First-principles data

| Crystal | Symmetry | Method | Enthalpy of formation [eV per atom] | experimental value |
|---|---|---|---|---|
| HfMnFe4 | F-43m | DFT (r2SCAN) | -0.14 | - |
| tricobalt tetrasulfide (Co3S4) | Fd-3m, #227 | DFT (r2SCAN) | -0.54 | formation enthalpy -360 kJ/mol, or -0.53 eV/atom (298 K, thermochemical tables) |
| Y2GeAs | Cmcm, #63 | r2SCAN+rVV10 | -1.40 | - |
| Sc2NbN3 | I4/mmm, #139 | DFT (r2SCAN) | -1.87 | - |